First-principles data

r²SCAN gives La5Ge3 (P63/mcm) a net magnetic moment μ of 0.17 μ_B/atom. PBE+D3 predicts that 1T-platinum(IV) sulfide has an enthalpy of formation of -0.39 eV per atom. When it is measured, the formation enthalpy is -26 kcal/mol, or -0.376 eV/atom (298 K). an optimally tuned hybrid with spin-orbit coupling gives cesium tin triiodide (CsSnI3) (Pnma, no. 62) (after r2SCAN+rVV10 structural relaxation) (remark: it relaxed far from the starting structure) a computed E_g^dir of 1.14 eV. BEEF-vdW gives rock-salt lead(II) selenide (Fm-3m, no. 225) a lattice parameter a of 6.279 Å. Experimentally, PbSe (Fm-3m) has a = 6.12 Å (cF8). r2SCAN+D4 predicts that iron(II) orthogermanate (Fe2GeO4) (Fd-3m, no. 227) has an enthalpy of formation of -1.61 eV per atom. r2SCAN, under hydrostatic pressure gives scheelite-type barium molybdate(VI) (I4_1/a, no. 88) a B_0 of 63 GPa. As measured, it has a bulk modulus of 56 GPa (scheelite, high-pressure synchrotron powder X-ray diffraction). revPBE gives PdGd (Cmcm, no. 63) a cell volume per atom of 23.8 Å3/atom. When it is measured, the volume is 22.41 Å³/atom (diffraction). rVV10 gives α-tricadmium diarsenide (I4_1/acd, no. 142) a lattice parameter a of 12.932 Å and a lattice parameter c of 26.114 Å. In experiments on it, a = 12.665, c = 25.516 Å (body-centred tetragonal I41/acd, single crystal, X-ray diffraction).